Simulation summary

We ran PBE+D3(BJ) on monoclinic ordered WSe<sub>0.25</sub>Te<sub>1.75</sub> (space group Pm, No. 6) (+1.5% biaxial strain parallel to (001)) and found that its volume is 24.5 Å³/atom.
When monoclinic La1 O8 Sc1 Ta2 (space group Cm, No. 8) (uniaxial [100] strain of -2%) is calculated with PBEsol, the lattice constant a is 14.66 Å, the lattice constant b is 3.900 Å, the lattice constant c is 5.518 Å, the density is 7.107 g/cm³, the mean distance to the nearest neighbour is 1.978 Å and the shortest distance from Ta to its first shell of neighbours is 1.837 Å.
When tetragonal ordered Hf<sub>0.75</sub>Zr<sub>0.25</sub>O<sub>2</sub> (space group P-4m2, No. 115) (-1.6% biaxial strain parallel to (100)) is calculated with PBEsol, the mean electron mass is 0.85 m_e.
We ran GFN1-xTB (tight binding) on SnSi3CGe3 (space group Cm) (-1.5% uniaxial strain along [010]) and found that its volume is 20.1 Å³/atom.
We ran PBE on hexagonal Mo1 N2 Ti1 (space group P-6m2, No. 187) (external pressure of 9 GPa) and found that its lowest optical phonon at the zone centre (negative if imaginary) is 245.7 cm⁻¹.
When tetragonal ordered Mg<sub>0.5</sub>Zn<sub>0.5</sub>O (space group P-4m2, No. 115) (-0.75% biaxial strain parallel to (001)) is calculated with GW (G₀W₀@PBE), the theoretical band gap is 3.60 eV. Measurements on Mg0.5Zn0.5O (alloy, P63mc) find a band gap of 4.5 eV (film).
When cubic O3 Sc1 Ti1 (space group Pm-3m, No. 221) (external pressure of 4 GPa) is calculated with SCAN, the density of states within about 0.2 eV of the Fermi level is 0.522 states/eV per atom.
We ran PBEsol on orthorhombic ordered Ba<sub>0.5</sub>Ca<sub>0.5</sub>ZrO<sub>3</sub> (space group Imm2, No. 44) and found that its volume is 13.8 Å³/atom.
We ran LDA on tetragonal ordered AlSb<sub>0.5</sub>As<sub>0.5</sub> (space group P-4m2, No. 115) and found that its volume is 25.6 Å³/atom.
When a sheet of Zr4S5Se3 (+0.8% biaxial strain in its plane) is calculated with r2SCAN, the theoretical smallest direct gap is 1.136 eV.
We ran r2SCAN on ReMnPt4Ga2 (space group R-3m) (remark: doubtful) and found that its volume is 15.2 Å³/atom.
We ran HSE06@PBE on w-boron nitride (+1.5% biaxial strain parallel to (0001)) and found that its theoretical band gap is 6.72 eV. As measured, unstrained BN (hexagonal, P63/mmc) has a band gap of 6.5 eV (approximate).
We ran PBE+U on a sheet of NiClI and found that its theoretical band gap is 1.44 eV.
We ran AM05 on zinc-blende chromium antimonide (space group F-43m, No. 216) (remark: doubtful: it includes the strain energy of another functional's geometry) and found that its energy relative to the P63/mmc structure is 621.1 meV/atom.
We ran LAK on orthorhombic Ca2 Cd1 Sb1 (space group Amm2, No. 38) and found that its energy of formation is -0.69 eV/atom.
We ran vdW-DF-cx on trigonal ordered ZnS<sub>0.625</sub>Se<sub>0.375</sub> (space group P3m1, No. 156) and found that its mean electron mass is 0.15 m_e.